{"formula": "Y2IrNi", "sg": "P21/m", "case": "(010) surface, 8.1 Å film", "xc": "DFT-HSE06", "calculated band gap [eV]": 0.00}
{"formula": "Ag2SiSe3", "sg": "P21/c", "case": "(010) surface, 3.4 Å film", "xc": "HISS+SOC", "calculated band gap [eV]": 3.24}
{"formula": "RbBrF₆", "sg": "#166", "case": "(112̄0)-oriented surface, thickness t = 3.9 Å", "xc": "DFT-r2SCAN", "calculated band gap [eV]": 3.93}
{"formula": "Pd₃AgCu₂", "sg": "#164", "case": "(101̄0)-oriented surface, thickness t = 4.7 Å", "xc": "DFT-HSE06", "calculated band gap [eV]": 0.00}
{"formula": "Mg₅In₂Sn₂", "sg": "#12", "case": "(001)-oriented surface, thickness t = 18.5 Å", "xc": "DFT-HSE06", "calculated band gap [eV]": 0.00}
{"formula": "HfTeH₂", "sg": "#160", "case": "(112̄0)-oriented surface, thickness t = 7.1 Å", "xc": "MS0", "calculated band gap [eV]": 1.21}
{"formula": "2H-AgAlO₂", "case": "(101̄0)-oriented surface, thickness t = 7.5 Å", "xc": "DFT-HSE06", "calculated band gap [eV]": 2.43, "measured": "bulk AgAlO2 (orthorhombic β, Pna21): band gap 2.95 eV"}
{"formula": "CuCd₂InS₄", "sg": "#121", "xc": "DFT-HSE06", "calculated band gap [eV]": 1.48}
{"formula": "LiInS₂", "sg": "#33", "xc": "DFT-HSE06", "calculated band gap [eV]": 3.34, "measured": "band gap 3.56 eV (295 K, optical transmittance)"}
{"formula": "Al2GaP3", "sg": "C2/m", "xc": "LAK", "calculated band gap [eV]": 0.00}
{"formula": "Mg₃WN₃", "sg": "#63", "case": "(001)-oriented surface, thickness t = 11.1 Å", "xc": "DFT-HSE06", "calculated band gap [eV]": 0.00}
{"formula": "KLiS", "case": "(100) film, about 13 Å thick, with Na for the outermost K", "xc": "DFT-HSE06", "calculated band gap [eV]": 3.59}
{"formula": "TaCrAlC", "sg": "#186", "case": "(101̄0)-oriented surface, thickness t = 7.7 Å", "xc": "PBEsol+DMFT", "calculated band gap [eV]": 0.00}
{"formula": "Zr2In", "sg": "C2/m", "case": "(001) surface, 6.9 Å film", "xc": "DFT-r2SCAN", "calculated band gap [eV]": 0.00}
{"formula": "KAgInCl₆", "sg": "#5", "xc": "DFT-HSE06", "calculated band gap [eV]": 0.00}
{"formula": "Li₄CuNCl₂", "sg": "#71", "case": "(100)-oriented surface, thickness t = 9.0 Å", "xc": "HISS", "calculated band gap [eV]": 1.06}